First-principles data

CoNiSn8 (C222) | PBEsol | volume: 22 Å³/atom
Th$_{2}$Si (I4/mcm, No. 140) | PBEsol | volume: 26 Å³/atom
V2O3 (R-3m), +0.8% biaxial strain in the (0001) plane | PET-MAD-S 1.6 (machine-learned potential) | volume: 18 Å³/atom; vs expt.: unstrained V2O3 (R-3c): volume 9.91 Å³/atom (diffraction)
TaTi$_{3}$Si$_{4}$ (Pmmm, No. 47) | PBEsol | volume: 14 Å³/atom
SnSi$_{5}$Ge$_{6}$ (P3m1, No. 156) | PBEsol | volume: 22 Å³/atom
W (Im-3m) | PBE | volume: 16 Å³/atom; vs expt.: volume 15.85 Å³/atom (298 K, diffraction)
CdInGaSe$_{4}$ (I$\bar{4}$, No. 82), -1.5% biaxial strain in the (110) plane | PBEsol | volume: 26 Å³/atom
B$_{2}$NP (P3m1, No. 156), +0.5% uniaxial strain along [1-100] | LDA | volume: 9 Å³/atom